First-principles data

When K2S3 (No. 36) is calculated with PBEsol, the lattice parameter a is 7.168 Å, the unit-cell edge length b is 10.01 Å, the c-axis lattice parameter is 7.294 Å, the theoretical density is 2.213 g cm⁻³, the avg. NN distance rNN is 2.505 Å and the shortest bond length from K to its first coordination sphere is 3.081 Å. When it is measured, a = 7.309, b = 9.914, c = 7.473 Å (diffraction, on the paper's own axes) and the density is 2.12 g/cm³ (directly measured, not X-ray density).

When TaO2 (R-3m) is calculated with HSE06+D3(BJ), the E_form is -2.2 eV per atom.

When C8H6Te2 (P21/c) (at 1 GPa) is calculated with PBE0-1/3, the calculated smallest direct gap is 3.755 eV.

When wurtzite ZnO (P63mc) (+0.75% shear strain between [11-20] and [1-100]) is calculated with PBEsol, the electron effective mass m* is 0.14 m0. Measurements on unstrained ZnO (P63mc) find an electron mass of 0.24 m_e (298 K).

When BaAl2Zr2O8 (No. 147) is calculated with LDA+U, the calculated smallest direct gap is 4.322 eV.

We ran r²SCAN+D3(BJ) on C6H4Br2O2Se (No. 7) (pressurized to 1 GPa) and found that its calculated smallest direct gap is 3.171 eV.

We ran DD-r²SCANH on CsScMnI6 (P312) and found that its net magnetization is 0.6 μB per atom.

When Ir3Fe3Pd (No. 63) is calculated with SCAN, the net magnetization is 0.0 μB per atom.

We ran MACE-MPA-0 (machine-learned potential) on Sc2Cu9Ga (No. 123) and found that its min. optical phonon freq. at Γ (imag. as negative) is 60.96 1/cm.

We ran r2SCAN on EuMg2Ge2 (No. 139) and found that its calculated Eg is 0.0 eV.

We ran PBEsol on IrSn8 (P-62m) and found that its E_form is -0.1 eV per atom.

We ran r2SCAN on AgTi7 (Fm-3m) and found that its volume per atom is 17 Å³/atom.